First-principles data

zinc-blende AlAs, +1.6% biaxial strain in the (110) plane by RPBE → average electron effective mass 0.10 mₑ [expt.: unstrained AlAs (F-43m): electron mass 0.35 m_e (density-of-states, approximate)]
monoclinic AlIn4N5 (C2/m), +2% biaxial strain in the (001) plane, other dimensions held by PBEsol (remark: doubtful: the gap is so narrow that the bands may be inverted) → average electron effective mass 0.08 mₑ
monoclinic LuCsC2O6 (C2/c), -2% uniaxial strain along [100] by PBEsol → average electron effective mass 1.03 mₑ
double perovskite TaLa2LiO6, +1% biaxial strain in the (001) plane by PBEsol → average electron effective mass 2.15 mₑ
tetragonal Mg5S2Se3 (I-4m2) by PBE → average electron effective mass 0.22 mₑ
tetragonal WLa2O6 (I-42m) by PBEsol+U (remark: doubtful) → average electron effective mass 3.28 mₑ
orthorhombic Al2GaSb3 (Imm2), -1% uniaxial strain along [010] by PBE (remark: doubtful) → average electron effective mass 0.14 mₑ
ZnCdF4, atomically thin sheet, +3.6% uniaxial strain along a shortest lattice vector by PBE+SOC → average electron effective mass 0.55 mₑ
rhombohedral AlScO3 (R3m) by PBE → average electron effective mass 1.65 mₑ
wurtzite AlN (P6_3mc), -1.6% biaxial strain in the (10-10) plane by WC → average electron effective mass 0.30 mₑ
orthorhombic ZnNa2S2 (Ibam) by LDA → average electron effective mass 0.23 mₑ
tetragonal WTiO5 (I4mm) by PBE (remark: doubtful) → average electron effective mass 0.39 mₑ
zinc-blende BP by PBE → average electron effective mass 0.30 mₑ [expt.: electron mass 0.67 m_e (zincblende, 300 K)]
orthorhombic Na2GeO3 (Cmc2_1), -1.5% biaxial strain in the (001) plane by r2SCAN → average electron effective mass 0.44 mₑ
tetragonal MgCl2 (P4_2/mnm), -2% biaxial strain in the (001) plane by PBEsol → average electron effective mass 0.36 mₑ
hexagonal MoW3Te8 (P-6m2) by rVV10 (remark: doubtful) → average electron effective mass 0.51 mₑ
tetragonal SnTiBa2O6 (P4/mmm) by PBEsol → average electron effective mass 0.39 mₑ
rhombohedral Zn5S3Se2 (R3m), +3% shear strain between [0001] and [1-100] by PBEsol → average electron effective mass 0.14 mₑ
orthorhombic SnZrPb2O6 (Pmm2) by PBE → average electron effective mass 0.47 mₑ
tetragonal SnZrSrPbO6 (P4/mmm) by vdW-DF-C09 → average electron effective mass 0.39 mₑ
orthorhombic AlInN2 (Pmn2_1), +1.5% biaxial strain in the (001) plane by PBE → average electron effective mass 0.16 mₑ
tausonite (TiSrO3) by r2SCAN → average electron effective mass 0.62 mₑ [expt.: electron mass 1.5 mₑ (a cyclotron mass, at a low temperature, by quantum oscillations, on electron-doped single crystals)]
LuScSi2O7 (C2), +3% biaxial strain in the (001) plane, other dimensions held by vdW-DF-cx → average electron effective mass 2.38 mₑ
orthorhombic Mn2Ca3O7 (Cmc2_1), -1.5% uniaxial strain along [001] by PBEsol → average electron effective mass 0.59 mₑ
WMo3SSe7, sheet, +2% biaxial strain in its plane by LAK → average electron effective mass 0.43 mₑ
rhombohedral Al2TeSe (R3m) by r²SCAN+rVV10 (remark: doubtful) → average electron effective mass 0.44 mₑ
monoclinic Ga3InO6 (Cm), at 6 GPa by LDA → average electron effective mass 0.22 mₑ
rhombohedral B6N5Sb (R32) by GFN1-xTB (tight binding) → average electron effective mass 1.06 mₑ
PbGe3Se4 (Pm) by LDA → average electron effective mass 0.46 mₑ
orthorhombic GeHf2O6 (C222) by PBE → average electron effective mass 0.65 mₑ
orthorhombic TiSiO4 (Pmma) by vdW-DF-cx (remark: doubtful) → average electron effective mass 1.30 mₑ
monoclinic GeSi2O6 (C2) by PBEsol → average electron effective mass 0.52 mₑ